Crystal & Space group & Case & experiment & Theory & Remark & Result \\
\hline
orthorhombic MoNbO8Ti2 & C222, #21 & -3% isotropic strain within the (001) plane & - & DFT-r2SCAN & - & unit cell dimension a 5.329 Å; unit-cell edge length b 9.498 Å; lattice constant c 5.694 Å; mass density 4.755 g/cm3; average distance from each atom to its closest neighbor 1.964 Å; minimum first-shell coordination distance d_min of Nb 1.950 Å \\
In3PAs2 & I-4m2 & - & - & DFT-r2SCAN & - & unit cell dimension a 4.274 Å; lattice constant c 18.10 Å; mass density 5.277 g/cm3; average distance from each atom to its closest neighbor 2.606 Å \\
tetragonal HfSc2Zn6Zr3 & I4mm, #107 & +2% isotropic strain within the (001) plane & - & DFT-r2SCAN & - & unit cell dimension a 4.761 Å; lattice constant c 19.56 Å; mass density 7.000 g/cm3; average distance from each atom to its closest neighbor 2.871 Å; minimum first-shell coordination distance d_min of Zr 2.869 Å; maximum distance from Zr to its first-shell neighbors 2.913 Å \\
BaSn2O3 & C2/c & at 2 GPa & - & DFT-r2SCAN & - & unit cell dimension a 5.601 Å; unit-cell edge length b 10.71 Å; lattice constant c 8.019 Å; mass density 5.841 g/cm3; average distance from each atom to its closest neighbor 2.157 Å \\
monoclinic MgNiRh6 & C2/m, #12 & - & - & DFT-PBEsol & - & unit cell dimension a 8.449 Å; unit-cell edge length b 3.772 Å; lattice constant c 7.570 Å; mass density 10.79 g/cm3; average distance from each atom to its closest neighbor 2.630 Å; cell angle beta (conventional cell) 116.6 ° \\
trigonal Mn8NbRu3 & P3m1, #156 & - & - & DFT-PBEsol & - & unit cell dimension a 4.621 Å; lattice constant c 7.570 Å; mass density 9.912 g/cm3; average distance from each atom to its closest neighbor 2.385 Å \\
monoclinic AlAs2Ga7Sb6 & Pm, #6 & +2.4% isotropic strain within the (001) plane & - & DFT-r2SCAN & - & unit cell dimension a 8.740 Å; unit-cell edge length b 4.370 Å; lattice constant c 11.75 Å; mass density 5.163 g/cm3; average distance from each atom to its closest neighbor 2.589 Å; minimum first-shell coordination distance d_min of Sb 2.631 Å \\
Mn3Ge & P63/mmc & - & a = 5.36, c = 4.32 Å (hexagonal DO19) & DFT-PBEsol & - & unit cell dimension a 5.086 Å; lattice constant c 4.106 Å; mass density 8.574 g/cm3; average distance from each atom to its closest neighbor 2.477 Å \\
monoclinic AlAs6GaIn4 & Cm, #8 & +0.8% isotropic strain within the (001) plane & - & DFT-r2SCAN & - & unit cell dimension a 18.55 Å; unit-cell edge length b 4.245 Å; lattice constant c 8.386 Å; mass density 5.196 g/cm3; average distance from each atom to its closest neighbor 2.565 Å; minimum first-shell coordination distance d_min of In 2.626 Å \\
monoclinic C8H4N2 & P21/c, #14 & - & a = 3.868, b = 7.08, c = 12.127 Å (single crystal, 293 K, single-crystal diffraction, on the paper's own axes) & HSE06+D3 & - & unit cell dimension a 3.917 Å; unit-cell edge length b 6.958 Å; lattice constant c 11.87 Å; mass density 1.333 g/cm3; average distance from each atom to its closest neighbor 1.147 Å; cell angle beta (conventional cell) 99.37 ° \\
Fr3RbCu4 & Pmmm & -1% biaxial strain in the (001) plane & - & DFT-r2SCAN & - & unit cell dimension a 4.267 Å; unit-cell edge length b 6.040 Å; lattice constant c 12.24 Å; mass density 5.308 g/cm3; average distance from each atom to its closest neighbor 3.667 Å; maximum distance from Cu to its first-shell neighbors 4.404 Å \\
tetragonal AgCo6Ni & P4/mmm, #123 & external pressure of 6 GPa & - & DFT-r2SCAN & - & unit cell dimension a 3.571 Å; lattice constant c 7.083 Å; mass density 9.562 g/cm3; average distance from each atom to its closest neighbor 2.462 Å; minimum first-shell coordination distance d_min of Ag 2.525 Å; maximum distance from Ag to its first-shell neighbors 2.591 Å \\
rhombohedral HfO6V3 & R-3, #148 & -0.8% isotropic strain within the (0001) plane & - & DFT-HSE06 & - & unit cell dimension a 7.677 Å; lattice constant c 13.68 Å; mass density 6.100 g/cm3; average distance from each atom to its closest neighbor 1.896 Å; minimum first-shell coordination distance d_min of V 1.862 Å; maximum distance from V to its first-shell neighbors 2.228 Å \\
C14H12CoN2O10 & P-1 & - & - & r²SCAN+rVV10 & - & unit cell dimension a 4.927 Å; unit-cell edge length b 6.502 Å; lattice constant c 12.10 Å; mass density 2.003 g/cm3; average distance from each atom to its closest neighbor 1.170 Å; minimum first-shell coordination distance d_min of Co 2.068 Å \\
orthorhombic CCrNTi3 & Amm2, #38 & parallel spin configuration & - & DFT-PBEsol & - & unit cell dimension a 2.987 Å; unit-cell edge length b 6.992 Å; lattice constant c 6.668 Å; mass density 5.286 g/cm3; average distance from each atom to its closest neighbor 1.995 Å \\
CoAuCu2In8 & I4/mmm & - & - & DFT-r2SCAN & doubtful: the k-mesh, or the interpolation on it, may be too coarse & unit cell dimension a 6.380 Å; lattice constant c 12.46 Å \\
hexagonal GaInS3 & P61, #169 & -1% isotropic strain within the (0001) plane & unstrained GaInS3 (hexagonal, P65): a = 6.6, c = 17.9 Å (single crystal, 100 K, single-crystal X-ray diffraction) & DFT-HSE06 & - & unit cell dimension a 6.723 Å; lattice constant c 18.20 Å; mass density 3.925 g/cm3; average distance from each atom to its closest neighbor 2.307 Å; minimum first-shell coordination distance d_min of In 2.482 Å; maximum distance from In to its first-shell neighbors 2.701 Å \\
orthorhombic AlIn5P5Sb & Pmm2, #25 & uniaxially strained by -1% along [100] & - & DFT-r2SCAN & - & unit cell dimension a 4.156 Å; unit-cell edge length b 4.199 Å; lattice constant c 17.89 Å; mass density 4.669 g/cm3; average distance from each atom to its closest neighbor 2.540 Å; minimum first-shell coordination distance d_min of Al 2.418 Å \\
PbTi2NbO6 & Fm-3m & at 8 GPa & - & DFT-r2SCAN & doubtful: a missing or small moment may come from starting with too little spin, or none & unit cell dimension a 7.662 Å; mass density 7.262 g/cm3; average distance from each atom to its closest neighbor 2.074 Å; mean distance d_avg of the 12 nearest atoms from the Nb site 2.709 Å \\
cubic Co2TiZr & Fm-3m, #225 & -1.6% isotropic strain within the (111) plane & - & DFT-r2SCAN & - & unit cell dimension a 6.176 Å; mass density 7.248 g/cm3; average distance from each atom to its closest neighbor 2.652 Å; minimum first-shell coordination distance d_min of Zr 2.663 Å; maximum distance from Zr to its first-shell neighbors 2.710 Å; out-of-plane strain normal to (111) 1.500 % \\
rhombohedral Cd3Se3Te2Zn2 & R3m, #160 & external pressure of 2 GPa & - & DFT-r2SCAN & - & unit cell dimension a 3.970 Å; lattice constant c 49.69 Å; mass density 7.052 g/cm3; average distance from each atom to its closest neighbor 2.794 Å; minimum first-shell coordination distance d_min of Cd 2.801 Å; maximum distance from Cd to its first-shell neighbors 2.977 Å \\
MoPt & Pmma & - & a = 4.475, b = 2.729, c = 4.914 Å (on the paper's own axes); MoPt (phase not stated): density 15.7 g/cm³ (approximate) & DFT-r2SCAN & - & unit cell dimension a 4.476 Å; unit-cell edge length b 2.729 Å; lattice constant c 4.954 Å; mass density 15.97 g/cm3; average distance from each atom to its closest neighbor 2.729 Å; minimum first-shell coordination distance d_min of Pt 2.729 Å \\
Hf2PtSe3Te3 & Cm & +1.6% uniaxial strain along [100] & - & HSE06+D3 & - & unit cell dimension a 14.87 Å; unit-cell edge length b 3.849 Å; lattice constant c 8.871 Å; mass density 8.060 g/cm3; average distance from each atom to its closest neighbor 2.633 Å; minimum first-shell coordination distance d_min of Pt 2.522 Å \\
orthorhombic In5P3Sb2 & Imm2, #44 & +1.5% isotropic strain within the (001) plane & - & DFT-r2SCAN & - & unit cell dimension a 4.420 Å; unit-cell edge length b 22.21 Å; lattice constant c 6.027 Å; mass density 5.112 g/cm3; average distance from each atom to its closest neighbor 2.617 Å; minimum first-shell coordination distance d_min of In 2.565 Å \\